{"formula": "SrMg2Sb2", "sg": "#164", "xc": "PET-MAD-S 1.6 (machine-learned potential)", "directionally averaged lattice thermal conductivity κ_L at room temperature [W/mK]": 6.199, "κ_L perpendicular to c at room temperature [W/mK]": 6.205, "κ_ph ∥ c at room temperature [W/mK]": 6.188, "mean κ_lat of the monoisotopic crystal at room temperature [W/mK]": 6.283}
{"formula": "TiP-type ZrAs", "case": "(0001) plane strained biaxially by +3.6%, remaining dimensions unchanged", "xc": "GGA-PBEsol", "density of electronic states g(E) within roughly 0.2 eV on either side of the Fermi level [states/eV per atom]": 0.357, "strain energy per atom [meV/atom]": 40.85, "mean in-plane normal stress in the tension-positive convention [GPa]": 8.438}
{"formula": "3C-SiC", "sg": "#216", "case": "+2% strain along [110], no Poisson relaxation", "xc": "revPBE+D3(BJ)", "hole effective mass m_h* harmonically averaged over directions [m0]": 0.499, "strain energy per atom [meV/atom]": 6.326, "σ_uniaxial (tensile > 0) [GPa]": 9.907, "lab value": "unstrained SiC (3C, F-43m): hole mass = 0.45 m_e"}
{"formula": "LiPd2Sn", "sg": "Fm-3m", "xc": "GGA-PBEsol", "remark": "without LO-TO splitting", "ω_max(Γ) [cm-1]": 360}
{"formula": "LiAg2Al", "sg": "#225", "xc": "LDA", "remark": "without LO-TO splitting", "ω_max(Γ) [cm-1]": 378}
{"formula": "CaCAs2", "sg": "#166", "xc": "SevenNet-l3i5 (machine-learned potential)", "remark": "doubtful: it relaxed to a cell whose proportions differ from the given one's by over 8%", "cell volume per atom [Å3/atom]": 30.3}
{"formula": "MgHgS2", "sg": "P-4m2", "case": "-1% uniaxial strain along [001]", "xc": "GW (G₀W₀@PBE)", "computed band gap [eV]": 1.97}
{"formula": "fcc Ir", "case": "external pressure of 5 GPa", "xc": "r²SCAN", "density of electronic states g(E) within roughly 0.2 eV on either side of the Fermi level [states/eV per atom]": 0.858, "Fermi velocity averaged over the Fermi surface [10⁵ m/s]": 8.321, "polarization-averaged intraband plasma energy [eV]": 10.91, "direction-averaged ρλ [10⁻¹⁶ Ω m²]": 3.708, "lab value": "Ir (Fm-3m): product of resistivity and mean free path = 3.8 10⁻¹⁶ Ω m² (film, 295 K, by Fuchs' model, Fuchs-Sondheimer fit of resistivity against thickness)"}
{"formula": "InGa2AlP4", "sg": "#115", "xc": "HSE06@PBE", "computed band gap [eV]": 2.13}
{"formula": "MgZnSSe", "sg": "P3m1", "xc": "GGA-PBEsol", "cell volume per atom [Å3/atom]": 22.5}
{"formula": "NbSiAs", "sg": "#129", "case": "(001) plane strained biaxially by -3.6%, remaining dimensions unchanged", "xc": "GGA-PBE", "density of electronic states g(E) within roughly 0.2 eV on either side of the Fermi level [states/eV per atom]": 0.188, "strain energy per atom [meV/atom]": 55.66, "mean in-plane normal stress in the tension-positive convention [GPa]": -16.32}
{"formula": "ScInN2", "sg": "#115", "xc": "optB88-vdW", "conduction-band effective mass [m0]": 0.27}